{"formula": "Tl3Al7S12", "sg": "P21", "xc": "r2SCAN meta-GGA", "slope of Eg versus pressure [meV/GPa]": -160, "calculated band gap volume deformation potential [eV]": 3.99, "calculated hydrostatic deformation potential of the lowest direct gap (dE/d ln V) [eV]": 3.42, "incompressibility K [GPa]": 24.9}
{"formula": "HoLiO2", "sg": "No. 14", "xc": "r2SCAN meta-GGA", "remark": "4f levels left out", "slope of Eg versus pressure [meV/GPa]": 57.9, "calculated band gap volume deformation potential [eV]": -6.32, "calculated hydrostatic deformation potential of the lowest direct gap (dE/d ln V) [eV]": -6.24, "incompressibility K [GPa]": 109}
{"formula": "zinc orthostannate", "sg": "No. 65", "xc": "r2SCAN meta-GGA", "slope of Eg versus pressure [meV/GPa]": 29.0, "calculated band gap volume deformation potential [eV]": -4.76, "calculated hydrostatic deformation potential of the lowest direct gap (dE/d ln V) [eV]": -4.75, "incompressibility K [GPa]": 164, "experiment": "Zn2SnO4 (inverse cubic spinel, Fd-3m): bulk modulus = 150 GPa (300 K, high-pressure synchrotron powder XRD)"}
{"formula": "NaLi2Sb", "sg": "Fm-3m", "xc": "r2SCAN meta-GGA", "slope of Eg versus pressure [meV/GPa]": 18.0, "calculated band gap volume deformation potential [eV]": -0.56, "calculated hydrostatic deformation potential of the lowest direct gap (dE/d ln V) [eV]": -5.90, "incompressibility K [GPa]": 30.9}
{"formula": "C2H10AlB5N2O10", "sg": "No. 7", "xc": "r²SCAN+rVV10", "slope of Eg versus pressure [meV/GPa]": 159, "calculated band gap volume deformation potential [eV]": -5.31, "calculated hydrostatic deformation potential of the lowest direct gap (dE/d ln V) [eV]": -5.31, "incompressibility K [GPa]": 33.4}
{"formula": "calcium tellurite", "sg": "No. 4", "xc": "r2SCAN meta-GGA", "slope of Eg versus pressure [meV/GPa]": -269, "calculated band gap volume deformation potential [eV]": 6.75, "calculated hydrostatic deformation potential of the lowest direct gap (dE/d ln V) [eV]": 6.71, "incompressibility K [GPa]": 25.1}
{"formula": "Hg3I2S2", "sg": "No. 74", "xc": "r²SCAN+rVV10", "slope of Eg versus pressure [meV/GPa]": 12.3, "calculated band gap volume deformation potential [eV]": -0.28, "calculated hydrostatic deformation potential of the lowest direct gap (dE/d ln V) [eV]": -0.17, "incompressibility K [GPa]": 22.4}
{"formula": "F6GeZr", "sg": "No. 225", "xc": "r2SCAN meta-GGA", "slope of Eg versus pressure [meV/GPa]": -124, "calculated band gap volume deformation potential [eV]": 7.95, "calculated hydrostatic deformation potential of the lowest direct gap (dE/d ln V) [eV]": 7.95, "incompressibility K [GPa]": 64.0}
{"formula": "CdMgSSe", "sg": "No. 156", "xc": "r²SCAN+rVV10", "slope of Eg versus pressure [meV/GPa]": 43.6, "calculated band gap volume deformation potential [eV]": -2.43, "calculated hydrostatic deformation potential of the lowest direct gap (dE/d ln V) [eV]": -2.43, "incompressibility K [GPa]": 55.8}
{"formula": "Br5CsSn2", "sg": "No. 140", "xc": "r²SCAN+rVV10", "slope of Eg versus pressure [meV/GPa]": -92.0, "calculated band gap volume deformation potential [eV]": 1.28, "calculated hydrostatic deformation potential of the lowest direct gap (dE/d ln V) [eV]": 0.60, "incompressibility K [GPa]": 13.9}
{"formula": "β-zinc diphosphate", "sg": "No. 12", "xc": "r2SCAN meta-GGA", "slope of Eg versus pressure [meV/GPa]": 45.0, "calculated band gap volume deformation potential [eV]": -6.02, "calculated hydrostatic deformation potential of the lowest direct gap (dE/d ln V) [eV]": -7.39, "incompressibility K [GPa]": 134}
{"formula": "AsRhSe", "sg": "No. 198", "xc": "r2SCAN meta-GGA", "slope of Eg versus pressure [meV/GPa]": 20.6, "calculated band gap volume deformation potential [eV]": -2.94, "calculated hydrostatic deformation potential of the lowest direct gap (dE/d ln V) [eV]": -2.07, "incompressibility K [GPa]": 143}
{"formula": "Bi4GeTe7", "sg": "No. 164", "xc": "r²SCAN+rVV10", "slope of Eg versus pressure [meV/GPa]": -138, "calculated band gap volume deformation potential [eV]": 4.05, "calculated hydrostatic deformation potential of the lowest direct gap (dE/d ln V) [eV]": 4.05, "incompressibility K [GPa]": 29.4}
{"formula": "Mg7N6Si", "sg": "No. 72", "xc": "r2SCAN meta-GGA", "slope of Eg versus pressure [meV/GPa]": 37.0, "calculated band gap volume deformation potential [eV]": -4.71, "calculated hydrostatic deformation potential of the lowest direct gap (dE/d ln V) [eV]": -5.13, "incompressibility K [GPa]": 128}
{"formula": "BaCrF7Mg", "sg": "No. 14", "xc": "r²SCAN+U", "slope of Eg versus pressure [meV/GPa]": 10.7, "calculated band gap volume deformation potential [eV]": -0.68, "calculated hydrostatic deformation potential of the lowest direct gap (dE/d ln V) [eV]": -0.63, "slope of ln(magnetic moment) vs. ln(volume)": 0.02, "incompressibility K [GPa]": 63.9}
{"formula": "Ga2GeTe", "sg": "I-42d", "xc": "r²SCAN+rVV10", "slope of Eg versus pressure [meV/GPa]": 120, "calculated band gap volume deformation potential [eV]": -6.67, "calculated hydrostatic deformation potential of the lowest direct gap (dE/d ln V) [eV]": -6.67, "incompressibility K [GPa]": 55.6}